- FeCoMn2 intermetallic in F-43m, cubic, +1% equibiaxial strain in (111): MEAM (force field) atomic volume 11.9 Å³/atom
- H2CdO2 in P-3m1, -0.5% uniaxial strain along [0001]: r²SCAN+D3(BJ)-ATM atomic volume 9.8 Å³/atom; vs measured: unstrained H2CdO2 (Cm): volume 9.85 Å³/atom (diffraction)
- AlB3N4 in R3m, rhombohedral, pressure: 1.5 GPa: GFN1-xTB (tight binding) atomic volume 7.2 Å³/atom
- hexagonal Co2Ge: GGA-PBEsol atomic volume 11.2 Å³/atom
- Hg3Sb in Fm-3m: r²SCAN atomic volume 25.6 Å³/atom
- GeSi2N4 in P21/m, -1% uniaxial strain along [010]: PET-OMat-S (machine-learned potential) atomic volume 11.2 Å³/atom
- AgCuCd intermetallic in Imma, orthorhombic, +0.75% strain applied along the [001] axis: GGA-PBEsol atomic volume 16.4 Å³/atom
- MgPb5Se3Te3 in P3m1, trigonal: GGA-PBEsol atomic volume 38.1 Å³/atom